DFT results

ordered W₀.₅Mo₀.₅Ru₃ in P-6m2 | MACE-MPA-0 (machine-learned potential) | formation energy per atom: -0.1 eV per atom
Al₂InSb₃ in P3m1, at p = 1.5 GPa | MACE-MPA-0+D3(BJ) (machine-learned potential) (remark: without LO-TO splitting) | highest phonon wavenumber at q = 0 (without LO–TO splitting): 315 cm-1
TiHfCN in R3m | PBE | D(E) averaged from about 0.2 eV below to about 0.2 eV above EF: 0.311 states/eV per atom | mean Fermi velocity ⟨vF⟩: 6.383 10⁵ m/s
HfZrTi2Ge2Si6 in C2 | PBEsol | formation energy per atom: -0.6 eV per atom
Al in Fm-3m | r²SCAN+D4 | elastic stiffness constant C44: 53.57 GPa | Hill-averaged Poisson ratio: 0.284 | longitudinal acoustic velocity (polycrystalline average): 7.506 km/s | transverse elastic wave velocity in the polycrystal: 4.120 km/s | θD from the mean sound velocity: 546.3 K; vs expt.: C44 = 28 GPa (fcc, single crystal, 300 K, literature measurements), Poisson's ratio = 0.35 (fcc), longitudinal speed of sound = 6300 m/s (mean value), transverse speed of sound = 3143 m/s (direct shear wave propagation), Debye temperature = 420 K (cubic)
fluorite-type cobalt disilicide, uniaxial ε_[111] = -3%, ε⊥ = 0 | PET-MAD-S 1.6 (machine-learned potential) | E_strained − E_unstrained: 10.65 meV/atom | uniaxial stress σ (positive in tension): -9.512 GPa
Ta₂SnCGe₂ in P3m1 | rev-vdW-DF2 | D(E) averaged from about 0.2 eV below to about 0.2 eV above EF: 0.534 states/eV per atom
In₂MgGeO₆ in R3 | HSE06@PBE | calculated Eg: 3.7 eV
ordered PbHf₀.₅Ti₀.₅O₃ in P4mm | PBEsol | formation energy per atom: -2.5 eV per atom
titanium(III) oxyfluoride (TiOF) in R-3m, (0001) biaxial strain, ε∥ = +1%, ε⊥ = 0 | SCAN | calculated Eg: 0.0 eV
InBP₂ in P-4m2, biaxially strained by +1% in the (001) plane | LAK | average volume per atom: 19 Å3/atom
Pb₂Pd in I4/mcm, at p = 2 GPa | RPBE | D(E) averaged from about 0.2 eV below to about 0.2 eV above EF: 0.477 states/eV per atom
GaMo in Cmcm | LDA (VWN) | D(E) averaged from about 0.2 eV below to about 0.2 eV above EF: 0.809 states/eV per atom | mean Fermi velocity ⟨vF⟩: 3.683 10⁵ m/s
WTi₅C₃ in Cm | PW91 | D(E) averaged from about 0.2 eV below to about 0.2 eV above EF: 0.622 states/eV per atom
Si8C5Ge3 in Pm, at 10 GPa | r²SCAN | lattice parameter along the a axis: 6.407 Å | unit-cell edge length b: 2.900 Å | unit-cell edge length c: 11.02 Å | theoretical density: 4.143 g/cm3 | average nearest-neighbor distance: 1.877 Å
tetragonal AISe | r²SCAN+D4 | lowest Γ-point phonon frequency excluding acoustic modes (imaginary reported as negative): 21.47 cm-1